DFT results

When ScPO4 (I41/amd) is measured, the optical gap is 7.5 eV (powder, exciton peak in VUV luminescence excitation spectrum). With r²SCAN, we obtain for zircon-type ScPO4 in I41/amd a band gap energy Eg at room temperature (r2SCAN) of 4.33 eV.
With r²SCAN, we obtain for Cu2InGaS4 in I-4 a band gap energy Eg at room temperature (r2SCAN) of 0.68 eV.